Simulation summary

Within r2SCAN, HfWC (#156) (remark: without LO-TO splitting) is found to have a top zone-centre optical mode of 651 1/cm.
Within PBEsol, CsCl-type CoFe (at 4.5 gigapascals) (remark: without LO-TO splitting) is found to have a top zone-centre optical mode of 265 1/cm.
BaTiO2S (#25) (biaxially strained by -0.8% in the (010) plane) was studied in MACE-MPA-0+D3(BJ) (machine-learned potential) (remark: without LO-TO splitting), where its top zone-centre optical mode equals 703 1/cm.
Within MACE-MPA-0 (machine-learned potential), ordered CdSe0.5Te0.5 (#160) (remark: without LO-TO splitting) is found to have a top zone-centre optical mode of 155 1/cm.
Within CHGNet 0.3.0 (machine-learned potential), TaBiV2O10 (#6) (remark: without LO-TO splitting) is found to have a top zone-centre optical mode of 939 1/cm.
c-BN was studied in PBEsol (remark: without LO-TO splitting), where its top zone-centre optical mode equals 1047 1/cm. When BN (F-43m) is measured, the highest zone-centre phonon is 1055 cm⁻¹ (zinc blende, UV Raman).
Within MACE-MPA-0 (machine-learned potential), PtCuTi (#216) (remark: without LO-TO splitting) is found to have a top zone-centre optical mode of 224 1/cm.
Si2GeSn (P-4m2) (+2.4% biaxial strain in the (001) plane) was studied in LAK (remark: without LO-TO splitting), where its top zone-centre optical mode equals 370 1/cm.
KLaHf2O6 (#38) was studied in MACE-MPA-0 (machine-learned potential) (remark: without LO-TO splitting), where its top zone-centre optical mode equals 763 1/cm.
Within PET-OMAD-S (machine-learned potential), GeBi2Se2Te2 (#44) (remark: without LO-TO splitting) is found to have a top zone-centre optical mode of 176 1/cm.
Within PET-MAD-S 1.6 (machine-learned potential), alpha-quartz SiO2 (at 10 gigapascals) (remark: without LO-TO splitting) is found to have a top zone-centre optical mode of 1132 1/cm. When SiO2 (P3221) at ambient pressure is measured, the highest zone-centre phonon is 1157 cm⁻¹ (1.5 K, infrared reflectivity fit).
delafossite CuAlO2 (R-3m) was studied in PBE (remark: without LO-TO splitting), where its top zone-centre optical mode equals 731 1/cm. Experimentally, it has a highest zone-centre phonon of 767.2 cm⁻¹ (rhombohedral delafossite, Raman spectroscopy).